{"formula": "ScMg2Ni", "sg": "I4/mmm", "xc": "DFT-r2SCAN", "crystallographic density Dx [g/cc]": 3.36, "E_compound − E_competing phases [meV/atom]": 48, "cohesive energy [eV per atom]": 3.22, "N(EF) [per eV per atom]": 0.61}
{"formula": "(111) VNiGe surface", "sg": "Pnma", "xc": "DFT-r2SCAN", "surface energy [J m⁻²]": 2.10}
{"formula": "AgInW2O8", "sg": "P2/c", "xc": "DFT-r2SCAN", "heat of formation [eV per atom]": -1.98}
{"formula": "MgCd2ZnTe4", "sg": "I-4", "xc": "r2SCAN+rVV10", "theoretical bandgap [eV]": 1.75}
{"formula": "FeVMoO7", "sg": "P-1", "xc": "r2SCANh", "volume [Å³/atom]": 14.2, "experimental value": "volume 14.30 Å³/atom (153 K, diffraction)"}
{"formula": "Ge2SiAs3", "sg": "C2/m", "xc": "optB86b-vdW", "crystallographic density Dx [g/cc]": 4.74, "E_compound − E_competing phases [meV/atom]": 5}
{"formula": "ScAg2In", "sg": "Fm-3m", "xc": "r2SCAN+rVV10", "crystallographic density Dx [g/cc]": 8.27, "E_compound − E_competing phases [meV/atom]": -36, "cohesive energy [eV per atom]": 3.65, "N(EF) [per eV per atom]": 0.37}
{"formula": "Cu2BeSnTe4", "sg": "I-42m", "xc": "DFT-r2SCAN", "crystallographic density Dx [g/cc]": 5.87, "E_compound − E_competing phases [meV/atom]": 23, "cohesive energy [eV per atom]": 3.22}
{"formula": "Ga2SiSe", "sg": "I-42d", "case": "neutral Se vacancy, Se-rich", "xc": "r2SCAN+rVV10", "defect formation energy [eV]": 3.74}
{"formula": "(11-21) ThCo3Si2 surface", "sg": "P6/mmm", "xc": "DFT-r2SCAN", "work function [eV]": 4.01}
{"formula": "Y12Al3O5", "sg": "Ia-3d", "xc": "DFT-r2SCAN", "crystallographic density Dx [g/cc]": 4.49, "E_compound − E_competing phases [meV/atom]": 115, "cohesive energy [eV per atom]": 5.37, "N(EF) [per eV per atom]": 0.42}
{"formula": "Co7Ir", "sg": "Fm-3m", "xc": "DFT-r2SCAN", "bulk modulus B [GPa]": 211}